Calculated properties

According to PBE+D3(BJ), In4TeSeS2 (space group P3m1, trigonal) has a polycrystalline shear modulus in the Voigt-Reuss-Hill approximation of 15.01 GPa, a Young's modulus E in the Hill approximation of 38.09 GPa, a C<sub>11</sub> of 62.28 GPa, a C<sub>12</sub> of 24.27 GPa, a C<sub>13</sub> of 13.20 GPa and a C<sub>33</sub> of 35.09 GPa.
At the GFN1-xTB (tight binding) level, zinc-blende SiGe shows a polycrystalline shear modulus in the Voigt-Reuss-Hill approximation of 39.11 GPa, a Young's modulus E in the Hill approximation of 100.2 GPa and a relative energy E<sub>rel</sub> (reference: Cm structure) of 18.01 meV/atom.
At the EAM (force field) level, FeCoPtNi (space group Pmmm) shows a polycrystalline shear modulus in the Voigt-Reuss-Hill approximation of 51.74 GPa, a Young's modulus E in the Hill approximation of 142.0 GPa, a ν<sub>VRH</sub> of 0.372, a speed of sound (longitudinal, polycrystalline) of 4.416 km/s, a polycrystalline transverse sound velocity of 1.992 km/s and a Debye temperature Θ<sub>D</sub> from the average sound velocity of 294.3 K.
At the PBEsol level, NaAlTe<sub>2</sub> (space group I4/mcm, No. 140) shows a polycrystalline shear modulus in the Voigt-Reuss-Hill approximation of 8.98 GPa, a Young's modulus E in the Hill approximation of 24.11 GPa, a C<sub>11</sub> of 29.59 GPa, a C<sub>12</sub> of 27.34 GPa and a C<sub>13</sub> of 11.03 GPa.
At the PET-OMat-S (machine-learned potential) level, W<sub>2</sub>CoNiSi<sub>8</sub> (space group P2/m, No. 10) shows a polycrystalline shear modulus in the Voigt-Reuss-Hill approximation of 67.75 GPa, a Young's modulus E in the Hill approximation of 178.9 GPa, a ν<sub>VRH</sub> of 0.321, a speed of sound (longitudinal, polycrystalline) of 6.136 km/s, a polycrystalline transverse sound velocity of 3.153 km/s and a Debye temperature Θ<sub>D</sub> from the average sound velocity of 432.0 K.
According to MACE-MPA-0 (machine-learned potential), AgAl<sub>5</sub> (space group P2/m, No. 10) has a polycrystalline shear modulus in the Voigt-Reuss-Hill approximation of 21.89 GPa and a Young's modulus E in the Hill approximation of 60.30 GPa.
At the PET-MAD-S 1.6 (machine-learned potential) level, TiGe<sub>3</sub>Si<sub>2</sub>N<sub>8</sub> (space group Pm, No. 6) shows a polycrystalline shear modulus in the Voigt-Reuss-Hill approximation of 75.24 GPa, a Young's modulus E in the Hill approximation of 199.8 GPa, a ν<sub>VRH</sub> of 0.328, a speed of sound (longitudinal, polycrystalline) of 8.239 km/s, a polycrystalline transverse sound velocity of 4.170 km/s and a Debye temperature Θ<sub>D</sub> from the average sound velocity of 609.6 K.
At the PET-OMat-S (machine-learned potential) level, LaVN<sub>2</sub> (space group P4/mmm, No. 123) (remark: not the ground state) shows a polycrystalline shear modulus in the Voigt-Reuss-Hill approximation of 71.45 GPa, a Young's modulus E in the Hill approximation of 184.2 GPa, a C<sub>11</sub> of 205.5 GPa, a C<sub>12</sub> of 101.9 GPa, a C<sub>13</sub> of 106.8 GPa and a C<sub>33</sub> of 281.7 GPa.
According to PBEsol, GaAlSe<sub>3</sub> (space group R-3, No. 148) has a polycrystalline shear modulus in the Voigt-Reuss-Hill approximation of 26.57 GPa, a Young's modulus E in the Hill approximation of 71.45 GPa, a C<sub>11</sub> of 128.7 GPa, a C<sub>12</sub> of 62.80 GPa, a C<sub>13</sub> of 44.14 GPa and a C<sub>33</sub> of 129.8 GPa.
According to PET-OMat-S (machine-learned potential), Nb<sub>3</sub>W<sub>3</sub>Co<sub>6</sub>Ag (space group Cm, No. 8) has a polycrystalline shear modulus in the Voigt-Reuss-Hill approximation of 94.44 GPa, a Young's modulus E in the Hill approximation of 246.2 GPa, a ν<sub>VRH</sub> of 0.303, a speed of sound (longitudinal, polycrystalline) of 5.298 km/s, a polycrystalline transverse sound velocity of 2.816 km/s and a Debye temperature Θ<sub>D</sub> from the average sound velocity of 390.1 K.
According to MACE-MPA-0 (machine-learned potential), LuInGa<sub>2</sub>O<sub>6</sub> (space group Cm, No. 8) has a polycrystalline shear modulus in the Voigt-Reuss-Hill approximation of 44.14 GPa, a Young's modulus E in the Hill approximation of 118.0 GPa, a ν<sub>VRH</sub> of 0.336, a speed of sound (longitudinal, polycrystalline) of 5.152 km/s, a polycrystalline transverse sound velocity of 2.559 km/s and a Debye temperature Θ<sub>D</sub> from the average sound velocity of 364.2 K.
According to PET-OMat-S (machine-learned potential), KCrP2O7 (space group C2) has a polycrystalline shear modulus in the Voigt-Reuss-Hill approximation of 19.99 GPa, a Young's modulus E in the Hill approximation of 51.43 GPa, a ν<sub>VRH</sub> of 0.286, a speed of sound (longitudinal, polycrystalline) of 5.159 km/s, a polycrystalline transverse sound velocity of 2.822 km/s and a Debye temperature Θ<sub>D</sub> from the average sound velocity of 372.3 K.
According to GFN1-xTB (tight binding), Ga6Al2PAs7 (space group P3m1) has a polycrystalline shear modulus in the Voigt-Reuss-Hill approximation of 29.40 GPa, a Young's modulus E in the Hill approximation of 74.95 GPa, a C<sub>11</sub> of 101.5 GPa, a C<sub>12</sub> of 39.42 GPa, a C<sub>13</sub> of 24.50 GPa and a C<sub>33</sub> of 119.1 GPa.
According to RPBE, Na2TaNbO6 (space group P4/mmm) has a polycrystalline shear modulus in the Voigt-Reuss-Hill approximation of 106.1 GPa, a Young's modulus E in the Hill approximation of 266.6 GPa, a C<sub>11</sub> of 410.0 GPa, a C<sub>12</sub> of 68.87 GPa and a C<sub>13</sub> of 68.73 GPa.
According to LDA, LiF (space group Fm-3m) has a polycrystalline shear modulus in the Voigt-Reuss-Hill approximation of 62.28 GPa, a Young's modulus E in the Hill approximation of 150.8 GPa, a C<sub>11</sub> of 159.5 GPa, a C<sub>12</sub> of 50.61 GPa and a C<sub>44</sub> of 68.13 GPa. In the lab, it shows a shear modulus of 51.5 GPa (treated as isotropic solid), a Young's modulus of 110 GPa, a C11 of 113.7 GPa (B1, single crystal, 298 K, adiabatic), a C12 of 47.67 GPa (NaCl type, single crystal, 298 K) and a C44 of 64.9 GPa (NaCl structure, single crystal, adiabatic, extrapolated to 0 K).
At the MACE-MPA-0 (machine-learned potential) level, Sc<sub>3</sub>Mn<sub>3</sub>Sn<sub>2</sub> (space group P-6m2, No. 187) shows a polycrystalline shear modulus in the Voigt-Reuss-Hill approximation of 22.43 GPa, a Young's modulus E in the Hill approximation of 58.20 GPa, a C<sub>11</sub> of 81.70 GPa, a C<sub>12</sub> of 44.10 GPa, a C<sub>13</sub> of 22.79 GPa and a C<sub>33</sub> of 89.32 GPa.
At the PET-MAD-S 1.6 (machine-learned potential) level, LaZn<sub>3</sub>Si<sub>2</sub> (space group P6/mmm, No. 191) shows a polycrystalline shear modulus in the Voigt-Reuss-Hill approximation of 27.69 GPa, a Young's modulus E in the Hill approximation of 74.94 GPa, a C<sub>11</sub> of 124.3 GPa, a C<sub>12</sub> of 64.75 GPa, a C<sub>13</sub> of 60.73 GPa and a C<sub>33</sub> of 146.1 GPa.
At the EAM (force field) level, Pd3Ag (space group I4/mmm) shows a polycrystalline shear modulus in the Voigt-Reuss-Hill approximation of 42.71 GPa, a Young's modulus E in the Hill approximation of 118.3 GPa, a C<sub>11</sub> of 204.6 GPa, a C<sub>12</sub> of 156.4 GPa, a C<sub>13</sub> of 155.9 GPa and a C<sub>33</sub> of 203.6 GPa.
At the PET-MAD-S 1.6 (machine-learned potential) level, InAl<sub>2</sub>As<sub>3</sub> (space group P3m1, No. 156) (keeping the InAl<sub>2</sub>Sb<sub>3</sub> lattice) shows a polycrystalline shear modulus in the Voigt-Reuss-Hill approximation of 27.48 GPa, a Young's modulus E in the Hill approximation of 57.89 GPa, a C<sub>11</sub> of 59.16 GPa, a C<sub>12</sub> of 4.12 GPa, a C<sub>13</sub> of 0.84 GPa and a C<sub>33</sub> of 64.50 GPa.
At the PET-OMat-S (machine-learned potential) level, BiScN<sub>2</sub> (space group C2/m, No. 12) shows a polycrystalline shear modulus in the Voigt-Reuss-Hill approximation of 86.26 GPa, a Young's modulus E in the Hill approximation of 212.6 GPa, a ν<sub>VRH</sub> of 0.233, a speed of sound (longitudinal, polycrystalline) of 5.506 km/s, a polycrystalline transverse sound velocity of 3.251 km/s and a Debye temperature Θ<sub>D</sub> from the average sound velocity of 441.4 K.
According to PET-OMat-S (machine-learned potential), wurtzite InN (space group P63mc) has a polycrystalline shear modulus in the Voigt-Reuss-Hill approximation of 55.64 GPa, a Young's modulus E in the Hill approximation of 144.4 GPa, a C<sub>11</sub> of 198.5 GPa, a C<sub>12</sub> of 84.21 GPa, a C<sub>13</sub> of 76.80 GPa and a C<sub>33</sub> of 198.6 GPa. In experiments on it, the C12 is 104 GPa (298 K). In experiments on InN (P63mc), the C11 is 225 GPa (film, grazing-incidence inelastic x-ray scattering), the C13 is 108 GPa (film, grazing-incidence inelastic x-ray scattering) and the C33 is 265 GPa (film, grazing-incidence inelastic x-ray scattering).
According to PET-OMat-S (machine-learned potential), Mn2NiCu (space group R3m) has a polycrystalline shear modulus in the Voigt-Reuss-Hill approximation of 90.69 GPa, a Young's modulus E in the Hill approximation of 230.4 GPa, a C<sub>11</sub> of 317.8 GPa, a C<sub>12</sub> of 102.0 GPa, a C<sub>13</sub> of 82.50 GPa and a C<sub>33</sub> of 336.8 GPa.
According to MACE-MPA-0 (machine-learned potential), MgCd<sub>2</sub>CoO<sub>4</sub> (space group Cm, No. 8) has a polycrystalline shear modulus in the Voigt-Reuss-Hill approximation of 23.30 GPa, a Young's modulus E in the Hill approximation of 64.92 GPa, a ν<sub>VRH</sub> of 0.393, a speed of sound (longitudinal, polycrystalline) of 4.987 km/s, a polycrystalline transverse sound velocity of 2.095 km/s and a Debye temperature Θ<sub>D</sub> from the average sound velocity of 289.0 K.
At the SevenNet-l3i5 (machine-learned potential) level, CaMg<sub>3</sub>O<sub>8</sub> (space group R-3, No. 148) shows a polycrystalline shear modulus in the Voigt-Reuss-Hill approximation of 55.54 GPa, a Young's modulus E in the Hill approximation of 141.3 GPa, a C<sub>11</sub> of 185.6 GPa, a C<sub>12</sub> of 70.62 GPa, a C<sub>13</sub> of 54.18 GPa and a C<sub>33</sub> of 203.4 GPa.
According to MACE-MPA-0 (machine-learned potential), Sr<sub>2</sub>InPO<sub>6</sub> (space group P4/mmm, No. 123) has a polycrystalline shear modulus in the Voigt-Reuss-Hill approximation of 76.34 GPa, a Young's modulus E in the Hill approximation of 189.0 GPa, a C<sub>11</sub> of 235.2 GPa, a C<sub>12</sub> of 77.68 GPa, a C<sub>13</sub> of 59.25 GPa and a C<sub>33</sub> of 221.6 GPa.
According to PET-OMat-S (machine-learned potential), AuGa8Sb (space group C222) has a polycrystalline shear modulus in the Voigt-Reuss-Hill approximation of 9.30 GPa, a Young's modulus E in the Hill approximation of 26.31 GPa, a ν<sub>VRH</sub> of 0.415, a speed of sound (longitudinal, polycrystalline) of 3.019 km/s, a polycrystalline transverse sound velocity of 1.152 km/s and a Debye temperature Θ<sub>D</sub> from the average sound velocity of 141.5 K.
At the PET-OMAD-S (machine-learned potential) level, ZnHgSTe (space group R3m, No. 160) shows a polycrystalline shear modulus in the Voigt-Reuss-Hill approximation of 18.72 GPa, a Young's modulus E in the Hill approximation of 50.22 GPa, a C<sub>11</sub> of 84.73 GPa, a C<sub>12</sub> of 38.42 GPa, a C<sub>13</sub> of 34.05 GPa and a C<sub>33</sub> of 92.10 GPa.
According to Stillinger-Weber (force field), CdHg<sub>4</sub>S<sub>5</sub> (space group I-4m2, No. 119) has a polycrystalline shear modulus in the Voigt-Reuss-Hill approximation of 27.25 GPa, a Young's modulus E in the Hill approximation of 71.99 GPa, a C<sub>11</sub> of 106.4 GPa, a C<sub>12</sub> of 40.91 GPa, a C<sub>13</sub> of 53.16 GPa and a C<sub>33</sub> of 95.53 GPa.
According to GFN1-xTB (tight binding), CSi2 (space group I-4m2) has a polycrystalline shear modulus in the Voigt-Reuss-Hill approximation of 88.45 GPa, a Young's modulus E in the Hill approximation of 222.2 GPa, a C<sub>11</sub> of 285.0 GPa, a C<sub>12</sub> of 61.76 GPa, a C<sub>13</sub> of 109.3 GPa and a C<sub>33</sub> of 235.9 GPa.
According to PBE, cubic perovskite CaTiO<sub>3</sub> has a polycrystalline shear modulus in the Voigt-Reuss-Hill approximation of 103.9 GPa, a Young's modulus E in the Hill approximation of 260.5 GPa, a C<sub>11</sub> of 332.6 GPa, a C<sub>12</sub> of 97.86 GPa and a C<sub>44</sub> of 95.81 GPa. Measurements on CaTiO3 (perovskite, Pnma) find a shear modulus of 104 GPa (isotropic aggregate value).
According to PBEsol, wurtzite AlN (space group P63mc) has a polycrystalline shear modulus in the Voigt-Reuss-Hill approximation of 119.1 GPa, a Young's modulus E in the Hill approximation of 298.2 GPa, a C<sub>11</sub> of 378.6 GPa, a C<sub>12</sub> of 136.4 GPa and a C<sub>13</sub> of 106.7 GPa. In experiments on it, the shear modulus is 137 GPa (ceramic, 298 K), the Young's modulus is 350 GPa (hexagonal, ceramic, approximate), the C11 is 390 GPa (wurtzite), the C12 is 140 GPa and the C13 is 99 GPa.
At the GFN1-xTB (tight binding) level, CSi<sub>3</sub> (space group P3m1, No. 156) shows a polycrystalline shear modulus in the Voigt-Reuss-Hill approximation of 62.65 GPa, a Young's modulus E in the Hill approximation of 159.1 GPa, a C<sub>11</sub> of 189.8 GPa, a C<sub>12</sub> of 60.32 GPa, a C<sub>13</sub> of 67.98 GPa and a C<sub>33</sub> of 281.0 GPa.